- zinc blende SiGe, under 6 GPa pressure: r2SCAN (remark: without LO-TO splitting) top optical phonon 441 cm-1; vs lab value: Si0.5Ge0.5 (diamond-type random alloy, Fd-3m): highest zone-centre phonon 490 cm⁻¹ (film, 300 K, Raman scattering)
- indium(II) telluride (P6<sub>3</sub>/mmc, #194), (0001) in-plane biaxial strain of -2.4%: PBEsol+D3(BJ) (remark: without LO-TO splitting) top optical phonon 225 cm-1
- YPtSb (F-43m), +2% biaxial strain in the (001) plane, other dimensions held: PBEsol (remark: without LO-TO splitting) top optical phonon 175 cm-1
- CsHgSb (P63/mmc): PBEsol (remark: without LO-TO splitting) top optical phonon 134 cm-1
- RbIF<sub>2</sub> (R-3m, #166): SevenNet-0 (machine-learned potential) (remark: without LO-TO splitting) top optical phonon 354 cm-1
- Rb<sub>3</sub>As<sub>5</sub>O<sub>9</sub> (P31m, #157), using the Cs<sub>3</sub>As<sub>5</sub>O<sub>9</sub> cell parameters: PBEsol (remark: without LO-TO splitting) top optical phonon 831 cm-1
- MnVP2 (P-3m1): PET-OMat-S (machine-learned potential) (remark: without LO-TO splitting) top optical phonon 383 cm-1
- In2S2Se (P-3m1): PBE+D3(BJ) (remark: without LO-TO splitting) top optical phonon 291 cm-1
- PbBiBa<sub>2</sub>S<sub>6</sub> (C2/m, #12): PBE (remark: without LO-TO splitting) top optical phonon 255 cm-1
- aluminium nitride (P6<sub>3</sub>/mmc, #194): LDA (remark: without LO-TO splitting) top optical phonon 879 cm-1; vs lab value: AlN (F-43m): highest zone-centre phonon 646 cm⁻¹ (film, infrared spectroscopic ellipsometry)
- cubic perovskite potassium metaniobate, (001) in-plane biaxial strain of +1%: PET-MAD-S 1.6+D3(BJ) (machine-learned potential) (remark: without LO-TO splitting) top optical phonon 456 cm-1; vs lab value: unstrained KNbO3 (cubic, Pm-3m): highest zone-centre phonon 826 cm⁻¹ (710 K, LO3 mode, IR reflectance)
- SnGeSeTe (P4/mmm): PBEsol (remark: without LO-TO splitting) top optical phonon 117 cm-1
- Au<sub>5</sub>Sr (P6/mmm, #191), uniaxial strain ε = +1.5% along [0001]: LDA (remark: without LO-TO splitting) top optical phonon 210 cm-1
- elemental ruthenium: GFN1-xTB (tight binding) (remark: without LO-TO splitting) top optical phonon 199 cm-1
- Pb<sub>6</sub>SSe<sub>5</sub> (Cm, #8): PET-OMAD-S (machine-learned potential) (remark: without LO-TO splitting) top optical phonon 178 cm-1
- SnFe<sub>4</sub>Ti<sub>2</sub>C (P4/mmm, #123): PET-OMat-S (machine-learned potential) (remark: without LO-TO splitting) top optical phonon 365 cm-1